HgZn3Te4 in Amm2 was studied in DD-RSH-CAM, where its theoretical band gap equals 1.60 eV.

Ga4BP4Sb in R3m (P = 6 GPa) was studied in DFT (PBEsol), where its volume equals 18.5 Å³/atom.

SrAl2Te4 in P4/nbm (-3% biaxial strain in the (110) plane) was studied in DFT (PBEsol) (remark: doubtful), where its static dielectric constant equals 11.8.

TaNbMoP3 in R3 was studied in PET-MAD-S 1.6 (machine-learned potential) (remark: without LO-TO splitting), where its highest zone-center phonon equals 362 cm-1.

InSb in Cmcm was studied in HSE06 hybrid DFT, where its density of states within about 0.4 eV of the Fermi level equals 0.299 states/eV per atom.

M'-GdTaO4 (biaxial ε_∥ = +1%, (001) plane) was studied in PBEsol+SOC, where its magnetic moment equals 1.16 μB/atom. In experiments on unstrained GdTaO4 (C2/c), the saturation moment per atom is 1.147 μB (powder, saturating magnetisation at 2 K and 9 T).

Within DFT (PBEsol), Ta4Nb4NiPd3 in I4mm (P = 1.5 GPa) is found to have a lowest optical phonon at the zone centre (negative if imaginary) of 56.84 cm⁻¹.

AuPbSb in F-43m was studied in r2SCAN meta-GGA, where its density equals 10.59 g/cm³, its mean distance to the nearest neighbour equals 2.992 Å, its lattice constant a equals 6.909 Å and its mean distance from the Pb site to its 4 nearest neighbours equals 2.992 Å.

Within MACE-MPA-0 (machine-learned potential), ZrCoPtZn in F-43m is found to have a lowest optical phonon at the zone centre (negative if imaginary) of 136.1 cm⁻¹.

BaTi2As2O in P4/mmm was studied in PET-OMat-S (machine-learned potential), where its volume equals 20.3 Å³/atom.

Within GFN1-xTB (tight binding), GeSi3 in R3m (-0.8% biaxial strain in the (0001) plane) is found to have a volume of 22.3 Å³/atom.

Zr3TiO8 in P-43m (biaxial ε_∥ = +1.6%, (001) plane) was studied in rigid-ion Morse (force field), where its volume equals 11.4 Å³/atom.

Within PET-OMat-S+D3(BJ) (machine-learned potential), NaZnAsO4 in I-4 is found to have a bulk modulus of 51 GPa.

Within PBEsol+DMFT, TiNi2Si2 in Fmmm is found to have a largest lasting moment of a d shell in the paramagnet of 0.166 μB, a largest instantaneous moment of a d shell of 1.634 μB and a mass enhancement of the quasiparticles of 1.226.

Within mBEEF, Cs2Sn2Cl5I in Amm2 ((001) in-plane biaxial strain of +2%, no out-of-plane cell relaxation) is found to have an energy relative to the unstrained cell of 4.001 meV/atom and a mean in-plane stress, positive in tension of 0.844 GPa.

Within r2SCAN meta-GGA, NiV2Te4 in C2/m is found to have a volume of 21.3 Å³/atom.

Within DFT (PBEsol), SnCdSeTe in P4mm is found to have a lowest optical phonon at the zone centre (negative if imaginary) of 36.27 cm⁻¹.

Within HSE06 hybrid DFT, Rh2AgCu3 in P4/mmm (remark: doubtful) is found to have a bulk modulus of 143 GPa.

Within r2SCAN+D3(BJ)-ATM, RbSrCO3F in P-6m2 (biaxial ε_∥ = +1%, (10-10) plane) is found to have a lowest optical phonon at the zone centre (negative if imaginary) of 87.04 cm⁻¹, a mean electronic relative permittivity of 2.307 and a long-wavelength refractive index (mean over directions) of 1.519.

LaAuS2 in R-3m was studied in HSE12, where its theoretical band gap equals 3.50 eV.

Ba2IrO3 in Immm was studied in SevenNet-0 (machine-learned potential), where its volume equals 18.2 Å³/atom.

Within MACE-MPA-0 (machine-learned potential), TiCr5Se6 in P-31m (remark: doubtful: the cell and its end members may not have kept one structure) is found to have an energy of mixing from TiSe and CrSe in the P63/mmc structure of 20.88 meV/atom.

Co3Si in Pm-3m (biaxial ε_∥ = +0.75%, (111) plane) was studied in HISS (remark: without LO-TO splitting), where its highest zone-center phonon equals 317 cm-1.

Within HSE06 hybrid DFT, MgNiCuZn in F-43m (P = 7.5 GPa) is found to have a volume of 12.5 Å³/atom.

Pb2SrS3 in Immm (same cell size and shape as Ba2SrS3) was studied in HSE06 hybrid DFT, where its theoretical band gap equals 2.24 eV.

Within PBEsol+U, DyMn2GeSi in I4mm (on the lattice of LaMn2GeSi) (remark: doubtful: the run may have ended in a false, metastable or unconverged electronic or spin state) is found to have a magnetic moment of 1.72 μB/atom.

Within HSE06 hybrid DFT, V2Co in I4/mcm is found to have a bulk modulus of 236 GPa.

LaWN3 in P21/m was studied in DFT (PBEsol), where its volume equals 16.4 Å³/atom.

anti-ThCr2Si2-type Gd2BiO2 (-0.5% axial strain in the [001] direction) was studied in BEEF-vdW, where its theoretical band gap equals 0.00 eV.

Within DFT-LDA, WCu2 in P6/mmm (same cell size and shape as TiCu2) (remark: without LO-TO splitting) is found to have a highest zone-center phonon of 268 cm-1.

Within HSE06 hybrid DFT, Y2Ga2AlN5 in R3m is found to have a theoretical band gap of 2.59 eV.

GeTiO4 in Cc (biaxial ε_∥ = +1%, (100) plane) was studied in r2SCAN meta-GGA, where its lowest optical phonon at the zone centre (negative if imaginary) equals 16.77 cm⁻¹.